Computed values

Within r2SCAN, 1T-ZrTe2 (P-3m1) is found to have a formation energy of -1.1 eV/atom. When it is measured, the formation enthalpy is -294.1 kJ/mol (powder, 298.15 K, fluorine combustion calorimetry). Ba4Rh (#65) was studied in r2SCAN+rVV10, where its magnetization M equals 0.0 μB per atom. Within r2SCANh, Ba16FeGe15Si16 (#146) is found to have a volume per atom of 27 Å3/atom. Within r2SCAN, Ba24Cr7O44(SO4) (Cm) is found to have a mass density of 4.59 g/cm^3, a ΔE vs. competing phases of 21 meV atom⁻¹ and a cohesive energy of the solid of 5.28 eV/atom. Within r2SCAN, TiW2 (#164) is found to have a mass density of 14.44 g/cm^3, a ΔE vs. competing phases of 9 meV atom⁻¹, a cohesive energy of the solid of 6.94 eV/atom and a density of states at the Fermi level of 0.77 per eV per atom. Within r2SCAN+rVV10, the (0001) surface of La6MoO12 (R-3) is found to have an electron affinity (semilocal DFT) of 2.98 eV and an IE (semilocal DFT) of 5.72 eV. Nb6V7 (#166) was studied in r2SCAN, where its volume per atom equals 16 Å3/atom. MgInCrS4 (#74) was studied in r2SCAN, where its modulus of rigidity (G) equals 32 GPa and its modulus of elasticity equals 85 GPa. Sc5Te2 (#2) (spin-unpolarized) was studied in r2SCAN, where its mass density equals 4.65 g/cm^3, its cohesive energy of the solid equals 4.20 eV/atom and its density of states at the Fermi level equals 0.708 per eV per atom. Within r2SCAN, against HSE06's band edges, P incorporated on the S sublattice (P_S) in ordered Hg0.25Zn0.75S (#31) is found to have a donor transition level below the conduction band minimum of 1.96 eV, an acceptor level above the VBM of 0.66 eV and a deepest defect transition level, from the nearer of the VBM and CBM of 0.66 eV. Ti4InC2 (#63) was studied in r2SCAN, where its volume per atom equals 14 Å3/atom. GeAsTe3 (P21/m) was studied in r2SCAN+rVV10, where its volume per atom equals 29 Å3/atom. Within RPBE, TiIrSi (#62) (remark: −3.97 eV on another face) is found to have a difference in adsorption energy (O minus OOH) calculated with the RPBE functional of -4.27 eV. CuSbAs2 (#122) was studied in r2SCAN, where its formation energy equals 0.0 eV/atom. Ag2CuPTe4 (#82) was studied in HSE06 with spin-orbit coupling, where its overall single-axis fraction of the VBM spin texture (HSE06) equals 50 %, its CB-edge spin splitting Δc from HSE06 equals 38 meV, its linear spin-splitting coefficient at the conduction band minimum (HSE06) equals 0.59 eV Å, its HSE06 Rashba fraction of the CBM spin texture equals 88 %, its uniaxial spin fraction at the CB edge (HSE06) equals 80 % and its overall weight of one spin axis in the CB-edge spin texture with the HSE06 hybrid functional equals 50 %. Within r2SCAN, against HSE06's band edges, Sn incorporated on the Bi sublattice (Sn_Bi) in bismuth(III) selenite (#14) is found to have a donor transition level below the conduction band minimum of 2.32 eV, an acceptor level above the VBM of 2.45 eV and a deepest defect transition level, from the nearer of the VBM and CBM of 2.32 eV.